According to AK13, ordered ZrS1.5Se0.5 (C2/m) has a directionally averaged hole effective mass (harmonic mean) of 0.470 m_0.
At the DFT (PBEsol) level, Ni2CuAl2 (P3m1) shows a bulk modulus B of 147 GPa.
When unstrained BeS (F-43m) is measured, the band gap is 5.5 eV. According to HSE06 hybrid DFT, zinc blende BeS (F-43m) ((110) biaxial strain, ε = -1%) has a computed energy gap of 4.04 eV.
At the HSE06 hybrid DFT level, Nb2VC3 (P4/mmm) (remark: doubtful: it includes the strain energy of another functional's geometry) shows a ΔH_f of -0.57 eV/atom.
At the SevenNet-l3i5 (machine-learned potential) level, TaRuIrCo (Pmmm) shows a lowest zone-centre optic mode frequency (negative when imaginary) of 84.75 cm^-1.
At the TM level, MoNbAl6 (C2/m) shows a density of states N(E) averaged over approximately E_F ± 0.2 eV of 0.223 states/eV per atom, a spin polarization P close to the Fermi level of 11.45 % and a maximum atom-resolved spin moment of 0.453 μ_B.
At the DFT-LDA level, Sc6ZnHg2Al3 (Cmmm) (remark: doubtful: it includes the strain energy of another functional's geometry) shows a ΔE_mix vs. P4/mmm Sc2ZnAl and P4/mmm Sc2HgAl of 4.776 meV per atom.
According to AM05, RbHg2InSe4 (I222) has an electron effective mass m* of 0.29 m_0.
According to HSE06 hybrid DFT, Na2Ca2SbBi (P4mm) has a computed smallest direct gap of 1.527 eV.
As measured, unstrained FeC2N2S2 (C2/m) has a band gap of 3.2 eV (powder, diffuse reflectance). At the HSE06 hybrid DFT level, FeC2N2S2 (C2/m) (+1.5% axial strain in the [100] direction) (remark: not the ground state) shows a computed energy gap of 2.56 eV.
At the HSE06 hybrid DFT level, Sn3Ge3N8 (R-3m) shows a computed energy gap of 2.12 eV.
When Na2S5 (Pnma) is measured, the volume is 23.19 Å³/atom (diffraction). According to DFT (PBEsol), Na2S5 (C2/m) has a volume per atom of 20.2 A^3/atom.
In experiments on GaP0.5As0.5 (alloy, F-43m), the electron mobility is 250 cm²/(V s) (single crystal, film, 1.5e+17 carriers per cm³, 300 K, epitaxial, n-type, Se, Te or Sn doped). At the PBEsol on HSE06 bands+SOC level, CuPt-ordered Ga2PAs (R3m) shows an orientation-averaged electron mobility at room temperature of 1607 cm²/(V s), a mobility of electrons within the basal plane at room temperature of 1833 cm²/(V s), an electron mobility along the c axis at room temperature of 1155 cm²/(V s), an average electron mobility μ_e parallel to the strain plane at room temperature of 1833 cm²/(V s), a cross-plane electron mobility (normal to the strained plane, 300 K) of 1155 cm²/(V s) and a 300 K hole mobility μ_p, avg. over crystal directions of 465.2 cm²/(V s).
At the r2SCAN meta-GGA level, Cu2HgGeSe2Te2 (Fmm2) shows a ΔH_f of -0.21 eV/atom.
At the PET-MAD-S 1.6+D3(BJ) (machine-learned potential) level, Fr2CuAgTiS4 (C222) (-1% axial strain in the [010] direction) shows a volume per atom of 27.0 A^3/atom.
In experiments on unstrained BaSi2 (Pnma), the band gap is 1.3 eV. According to HSE06 hybrid DFT, EuGe2-type BaSi2 (+1.5% biaxial strain in (10-10), no Poisson relaxation) has a computed energy gap of 0.00 eV.